DFT results

We ran rSCAN on tetragonal hafnium nitride Hf8N5 (space group P-4m2) (+3.6% uniaxial strain along [001], other dimensions held) and found that its density of states within about 0.4 eV of the Fermi energy is 0.422 states/eV per atom.

When In2Al5 (space group C2/m) (+0.5% biaxial strain in the (100) plane) is calculated with GGA-PBEsol, the density of states within about 0.2 eV of the Fermi energy is 0.388 states/eV per atom.

We ran GGA-PBE on rhombohedral ZnSiN2 (space group R3m) (-2% biaxial strain in the (0001) plane) and found that its cell length a is 3.024 angstrom, its c-axis lattice parameter is 15.84 angstrom, its density is 4.824 g/cm^3, its mean nearest-neighbour (NN) spacing is 1.777 angstrom, its smallest first-neighbour distance of zinc is 1.940 angstrom and its longest Zn–neighbour distance in the first coordination sphere is 2.123 angstrom.

We ran PBE+D3(BJ) on rhombohedral lanthanum zirconium bromide LaZrBr2 (space group R3m) (+1% biaxial strain in the (0001) plane, other dimensions held) and found that its mean nearest-neighbour (NN) spacing is 2.918 angstrom, its smallest first-neighbour distance of zirconium is 2.793 angstrom and its longest Zr–neighbour distance in the first coordination sphere is 2.793 angstrom.

We ran r2SCAN0 on tetragonal ordered Hf0.75Ti0.25O2 (space group P-4m2) and found that its calculated minimum vertical band gap is 4.945 eV.

When cubic intermetallic YCd3 (space group Fm-3m) (at 3 GPa) is calculated with r²SCAN, the cell length a is 7.034 angstrom, the density is 8.134 g/cm^3, the mean nearest-neighbour (NN) spacing is 3.046 angstrom, the smallest first-neighbour distance of yttrium is 3.046 angstrom, the longest Y–neighbour distance in the first coordination sphere is 3.046 angstrom and the dilatation ΔV/V is -4.016 %. Measurements on YCd3 (Fm-3m) at ambient pressure find a = 7.412 Å (diffraction).

When rhombohedral intermetallic TiMo3 (space group R-3m) is calculated with GGA-PBEsol, the ΘD (elastic) is 408.8 K.

When alpha-Sb2O3 (+1% biaxial strain in the (001) plane) is calculated with r2SCAN+D3(BJ), the calculated minimum vertical band gap is 3.666 eV. When unstrained Sb2O3 (orthorhombic, Pccn) is measured, the optical gap is 3.3 eV.

When Li7NbO6 (space group R3) (+1% biaxial strain in the (10-10) plane) is calculated with GGA-PBEsol, the harmonic mean of the directional hole effective masses is 1.216 m0, the strain energy Es is 0.801 meV atom⁻¹ and the mean in-plane normal stress in the tension-positive convention is 1.809 GPa.

We ran GGA-PBEsol on orthorhombic titanium cobalt nickel silicide Ti3Co2NiSi3 (space group Amm2) (+3% uniaxial strain along [100]) and found that its cell length a is 3.778 angstrom, its lattice constant b is 10.23 angstrom, its c-axis lattice parameter is 5.955 angstrom, its density is 5.838 g/cm^3, its mean nearest-neighbour (NN) spacing is 2.391 angstrom and its smallest first-neighbour distance of titanium is 2.561 angstrom.

When rhombohedral lithium hafnium molybdenum oxide Li2HfMoO6 (space group R3) (-1% uniaxial strain along [0001]) is calculated with HSE06@PBE, the calculated band gap is 4.4 eV.

When trigonal ScBN2 (space group P3m1) is calculated with GGA-PBEsol, the frequency of the lowest Γ-point optical mode (negative values denote imaginary frequencies) is 162.6 cm-1 and the average high-frequency dielectric constant is 7.801.